First-principles data

vdW-DF2 predicts that Mg2PbSiSb4 (space group I-4) (-1.6% biaxial strain in the (001) plane) has a mean atomic volume of 36 Å³ per atom. PET-OMat-S (machine-learned potential) gives NaTlS2 (space group R-3m) a mean atomic volume of 23 Å³ per atom. rSCAN gives Hf2MnRh (space group P4/mmm) a mean atomic volume of 16 Å³ per atom. r2SCAN+D3(BJ) gives rhombohedral Sn3SSe5 (space group R3, #146) a mean atomic volume of 26 Å³ per atom. SevenNet-l3i5 (machine-learned potential) gives rhombohedral TiLa2SrO6 (space group R-3, #148) a mean atomic volume of 15 Å³ per atom. DFT (PBEsol) gives Sb2CrO2Te3 (space group I4/mmm) a mean atomic volume of 21 Å³ per atom. PET-OMat-S (machine-learned potential) gives tetragonal SnCu2Ca (space group P4/mmm, #123) a mean atomic volume of 19 Å³ per atom. DFT (PBEsol) predicts that rhombohedral CuAuSr2 (space group R3m, #160) has a mean atomic volume of 32 Å³ per atom. r2SCAN meta-GGA gives Sc4PdAg (space group Cmmm) a mean atomic volume of 21 Å³ per atom. PET-MAD-S 1.6 (machine-learned potential) predicts that BeCd2Zn2Se5 (space group Imm2) has a mean atomic volume of 24 Å³ per atom. DFT (PBEsol) gives Mg2AsN3 (space group Cmc21) a mean atomic volume of 12 Å³ per atom. EAM (force field) predicts that monoclinic AgAu2Cu2 (space group C2/c, #15) ((001) biaxial strain, ε = -0.75%) has a mean atomic volume of 15 Å³ per atom. HISS predicts that orthorhombic TlAl2Ir3Mn3Ta3 (space group Imm2, #44) ((001) biaxial strain, ε = -1.5%) has a mean atomic volume of 14 Å³ per atom. HSE06 hybrid DFT predicts that monoclinic V2BaO6 (space group C2/m, #12) has a mean atomic volume of 18 Å³ per atom. DFT (PBEsol) predicts that Ag2HgGeTe4 (space group I-42m) (+0.5% biaxial strain in the (100) plane) has a mean atomic volume of 31 Å³ per atom. r2SCAN meta-GGA predicts that hexagonal Ga3PdSc3Ge2 (space group P-62m, #189) has a mean atomic volume of 17 Å³ per atom. DFT (PBEsol) gives rhombohedral HfSi6C2Ge5 (space group R3m, #160) a mean atomic volume of 19 Å³ per atom. DFT (PBEsol) gives monoclinic Ga4BNP4 (space group Cm, #8) a mean atomic volume of 16 Å³ per atom. r2SCAN meta-GGA predicts that cubic SnRhTa (space group F-43m, #216) has a mean atomic volume of 19 Å³ per atom. DFT (PBEsol) gives tetragonal RhSrGe3 (space group I4mm, #107) (under 7.5 GPa pressure) a mean atomic volume of 18 Å³ per atom. r2SCAN meta-GGA gives Pb3ZnSe3Te (space group R3m) a mean atomic volume of 29 Å³ per atom. DFT-LDA predicts that cubic Rh6Mg2C (space group Fm-3m, #225) has a mean atomic volume of 13 Å³ per atom. PET-OMAD-S (machine-learned potential) predicts that orthorhombic TiO2 (space group Pna2_1, #33) has a mean atomic volume of 24 Å³ per atom. In the lab, TiO2 (P42/mnm) shows a volume of 10.40 Å³/atom (diffraction). DFT (PBEsol) gives rhombohedral Hg4CdMg2S7 (space group R3m, #160) ((0001) biaxial strain, ε = +0.5%) a mean atomic volume of 25 Å³ per atom. SevenNet-0 (machine-learned potential) gives hexagonal CoMnGe (ε_[11-20] = +1.5%, uniaxial) a mean atomic volume of 12 Å³ per atom. PET-OMat-S (machine-learned potential) gives triclinic Ta2La4Na2S11O (space group P1, #1) (under 6 GPa pressure) a mean atomic volume of 21 Å³ per atom. DFT (PBEsol) predicts that trigonal MoVN2 (space group P-3m1, #164) has a mean atomic volume of 9 Å³ per atom. DFT-LDA predicts that Ba4SbTe2Cl (space group I4/mmm) has a mean atomic volume of 39 Å³ per atom. PBEsol+D3 gives EuGe2-type BaSi2 ((0001) biaxial strain, ε = -0.75%) a mean atomic volume of 24 Å³ per atom. In experiments on unstrained BaSi2 (P-3m1), the volume is 25.20 Å³/atom (diffraction). DFT (PBEsol) gives hexagonal Zn3PdPt2Zr3 (space group P-62m, #189) a mean atomic volume of 17 Å³ per atom. r2SCAN meta-GGA gives orthorhombic CoSi (space group Pnma, #62) (ε_[010] = +1%, uniaxial) a mean atomic volume of 11 Å³ per atom. SevenNet-0 (machine-learned potential) gives orthorhombic NiSr2P (space group Amm2, #38) a mean atomic volume of 26 Å³ per atom.